CsAuZnTe2 (space group No. 12), mercury-for-zinc substitution (HgZn), 1 of 6 replaced by SevenNet-0 (machine-learned potential) => substitutional energy 0.57 eV
AgAlS2 (space group No. 156), bismuth-for-sulfur substitution (BiS) (4-fold site), 5.56% Bi substitution by PBE0 => theoretical largest gap near EF 0.750 eV, theoretical energy separation between the highest filled and lowest empty states 0.000 eV, highest spin moment of any atom 0.306 μB [measured: undoped AgAlS2 (I-42d): band gap 3.19 eV (single crystal, 300 K, thermoreflectance)]
ScV2Ga4 (space group No. 139) by PBEsol+DMFT => largest long-lived d-shell local moment in the paramagnetic state 0.282 μB, largest unscreened (instantaneous) d-shell local moment 1.919 μB
Ru3PtGeSi3, (110) film, about 11 Å thick, with Pb for the outermost Si by r²SCAN => work function Φ 3.93 eV
YTi2Ru3 (space group No. 123), (110)-oriented surface, 8.8 Å thick film by MS-PBEl => work function Φ 3.90 eV
C11b Cr2Al (space group I4/mmm), Mo substituting for Cr, 5.56% Mo by MS0 => electronic density of states near the Fermi level (within about 0.4 eV) 0.637 states/eV per atom
In2TeSe (space group P63mc), sheet, 2 layers by vdW-DF2 (remark: doubtful: the gap is so narrow that the bands may be inverted) => electron effective mass m* 0.13 mₑ
Ag2Cr2SiS6 (space group No. 12), (010)-oriented surface, 10.2 Å thick film by PBEsol+DMFT (remark: not the ground state) => theoretical band gap 0.69 eV
SrTiO3 (space group No. 38) by MS1 (remark: doubtful) => theoretical band gap 2.32 eV [measured: SrTiO3 (cubic perovskite, Pm-3m): band gap 3.2 eV]
YRh2Pt (space group No. 12), aluminum-for-platinum substitution (AlPt) (site 1 of 2), 1 of 9 replaced by SevenNet-0 (machine-learned potential) => substitutional energy -0.60 eV
La4GeBiTe2 (space group No. 10), molybdenum-for-bismuth substitution (MoBi), 1 of 4 replaced by LDA (remark: doubtful: it includes the strain energy of another functional's geometry) => substitutional energy 5.36 eV
MgAg8Sn2 (space group No. 12), (110)-oriented surface, 3.9 Å thick film by vdW-DF2 => electronic density of states near the Fermi level (within about 0.2 eV) 0.434 states/eV per atom
CsLa2CuSe4 (space group Cmcm), neutral Cs vacancy, 32-atom cell, from the pure elements by r²SCAN+D3(BJ)-ATM (remark: doubtful: it includes the strain energy of another functional's geometry) => E_form 3.68 eV
CdZn3S2Se2 (space group No. 8) by Stillinger-Weber (force field) => Voigt–Reuss–Hill shear modulus 35.18 GPa, modulus of elasticity (Hill average) 90.98 GPa, ν (Hill average) 0.293, longitudinal wave velocity of the polycrystalline aggregate 4.964 km s⁻¹, vt (polycrystal) 2.686 km s⁻¹, Debye temperature from elastic constants 315.7 K
Na4GaI5 (space group No. 12), (110)-oriented surface, 8.6 Å thick film by N12 => valence band maximum below the vacuum level 5.17 eV
Ge2STe (space group No. 11), (100)-oriented surface, 11.5 Å thick film by TASK (remark: doubtful: the cells may differ in a second way, such as a distortion that only some of them made, so their differences needn't come from the stated change) => theoretical band gap 1.41 eV
TaIr3Al2 (space group No. 123), gallium-for-aluminum substitution (GaAl), 1 of 8 replaced by GGA-PBEsol => substitutional energy 1.00 eV
BiSbOS2 (space group No. 67), selenium-for-sulfur substitution (SeS) (4-fold site), 1 of 12 replaced by r²SCAN+D3(BJ) => lattice constant a 5.512 Å, b-axis length 5.538 Å, c lattice constant 13.67 Å, average distance from the dopant site to its 4 nearest neighbors 2.813 Å, relative change in volume per atom 0.936 %
HfMoPt4Si6 (space group No. 6), neutral silicon vacancy (VSi) (next to 2 Hf, 4 Pt and 2 Si), supercell of 24 atoms by PBEsol+DMFT => largest long-lived d-shell local moment in the paramagnetic state 0.028 μB, largest unscreened (instantaneous) d-shell local moment 1.697 μB
SrB2C2 (space group No. 127), (100)-oriented surface, 8.1 Å thick film by GGA-PBEsol => surface energy γ 2.10 J m⁻²
CoNiAl6 (space group No. 160), (11-20)-oriented surface, 6.9 Å thick film by r²SCAN+rVV10 => net magnetic moment μ 0.28 μB/atom
LaYCd6 (space group No. 123) by SevenNet-0 (machine-learned potential) => bulk modulus B0 52 GPa
Sb6S3Se2Te4 (space group No. 8), nanosheet, 2-layer-thick film by HSE06+D3 (remark: doubtful) => electron affinity χ 4.30 eV
InAl3As3Sb (space group No. 8), (010)-oriented surface, 10.4 Å thick film by LDA => electron affinity χ 4.41 eV
SrTl2As2 (space group No. 12) by LDA => electronic density of states near the Fermi level (within about 0.4 eV) 0.137 states/eV per atom
Mg2Rh2Si (space group No. 127), neutral carbon in an interstitial position (C_i), supercell of 40 atoms by HSE => electronic density of states near the Fermi level (within about 0.4 eV) 0.230 states/eV per atom
V5Cr (space group No. 194) by HSE => electronic density of states near the Fermi level (within about 0.4 eV) 0.385 states/eV per atom
BaNiSe2O8 (space group R-3), neutral O interstitial, 36-atom cell, from the pure elements by r²SCAN+rVV10 => E_form 2.36 eV
Cu3AsS4 (space group No. 215), phosphorus-for-arsenic substitution (PAs), 1 of 4 replaced by PET-MAD-S 1.6 (machine-learned potential) => substitutional energy -0.50 eV
TaNb2Mn3 (space group No. 123), (110)-oriented surface, 6.4 Å thick film by PET-OMat-S (machine-learned potential) => surface energy γ 2.53 J m⁻²
CoAu3Al6 (space group P3m1) by r²SCAN => lattice constant a 4.238 Å, c lattice constant 10.46 Å, density ρ 8.284 g/cc, mean NN distance 2.488 Å, smallest interatomic separation 2.360 Å
Rb4ZnP2 (space group No. 166) by PET-MAD-S 1.6 (machine-learned potential) => bulk modulus B0 16 GPa